formula  space group  system  method  remark  result  experiment
karrooite (MgTi2O5)  Cmcm  -  PET-OMAD-S (machine-learned potential)  -  atomic volume 11 Å³/atom  volume 11.37 Å³/atom (diffraction)
tetragonal Zr2Au  I4/mmm  -  WC  doubtful  N(E) within ~0.2 eV of E_F 0.531 states/eV per atom  -
Al2PAs  R3m  -  DFT (r2SCAN)  -  E_f -0.7 eV atom⁻¹  -
CuAl2-type CrSb2 (101)  -  6.5 Å slab  DFT (PBE)  -  surface energy γ 0.6 J m-2  -
hexagonal BAs  P63/mmc  sheet, 2 monolayers  rev-vdW-DF2  -  valence band maximum below the vacuum level 5.1 eV  -
CsCl-type RuSi  Pm-3m  neutral ruthenium vacancy defect, supercell size: 32 atoms, chemical potential limit: Ru-rich  PET-OMAD-S (machine-learned potential)  -  ΔE_f 2.2 eV  -
rhombohedral NiO  R-3m  -  SCAN  -  maximum local spin moment 1.568 Bohr magnetons  ordered moment 2 μB (rhombohedral, for Ni, neutron diffraction)
CoCu3  P4/mmm  (110) surface, 5.2 Å film  MACE-MPA-0 (machine-learned potential)  -  surface energy γ 1.6 J m-2  -
monoclinic Sc2O3  C2/m  -  DFT (PBEsol)  -  atomic volume 12 Å³/atom  Sc2O3 (Ia-3): volume 11.80 Å³/atom (diffraction)
Sn2SSe3  Pc  sheet, 2 layers  r²SCAN+D3(BJ)  -  energy of cleavage 0.3 J m-2  -
wolframite InNbO4 (001)  -  7.7 Å slab  HSE03  -  valence band maximum below the vacuum level 7.5 eV  -
tetragonal K2AlF5  P4/mmm  neutral interstitial potassium, calculated in a cell of 32 atoms  DFT (LDA)  doubtful  total magnetic moment per cell 0.110 Bohr magnetons; maximum local spin moment 0.002 Bohr magnetons  -
trigonal K2Pb2PSb (11-20)  P3m1  6.7 Å slab  DFT (PBE)  -  surface energy γ 0.3 J m-2  -
Ti2SiGe3  C2  (100) surface, 8.7 Å film  DFT (PBE)  -  N(E) within ~0.2 eV of E_F 0.557 states/eV per atom  -
PtHg4  Im-3m  Pd substituting for Pt, 1 in 5  DFT (PBEsol)  -  a-axis lattice constant 6.243 Å; mean dopant-site bond length (CN = 8) 2.694 Å; relative variation of the volume per atom -0.077 %  -
6R-PbI2  R-3m  sheet, 2 monolayers  revPBE+D3(BJ)  -  electron affinity χ 3.6 eV  -
tetragonal MoGeSi  I4mm  tungsten at the molybdenum position, site fraction 1/9  SevenNet-0 (machine-learned potential)  -  substitutional energy 0.5 eV  -
tetragonal Zn2BVAs4  I-4  -  PET-OMAD-S (machine-learned potential)  -  lowest zone-center optical phonon frequency (negative if imaginary) 61.19 1/cm  -
monoclinic SnSSe  Cm  bismuth at the tin position (next to 3 S and 3 Se), dopant: Bi, 12.5%  PBE+D3(BJ)  -  calculated max. energy gap near E_F 0.250 eV  SnSSe (alloy, P-3m1): band gap 1.59 eV (nanostructure, diffuse reflectance)
L12 PtNi3 (111)  -  8.4 Å slab  DFT (r2SCAN)  doubtful: it includes the strain energy of another functional's geometry  surface energy γ 1.9 J m-2  -
hexagonal NbWMo2Se8  P-6m2  sulfur at the selenium position (site 4 of 4), site fraction 1/24  DFT (LDA)  -  N(E) within ~0.4 eV of E_F 0.236 states/eV per atom  -
orthorhombic Mn2FeCo  Immm  -  MEAM (force field)  -  lowest zone-center optical phonon frequency (negative if imaginary) 75.89 1/cm  -
ZrCd2  I4/mmm  -  PET-OMat-S (machine-learned potential)  -  atomic volume 22 Å³/atom  -
CaGa2Si2  I4/mmm  -  DFT (PBE)  -  N(E) within ~0.4 eV of E_F 0.336 states/eV per atom  -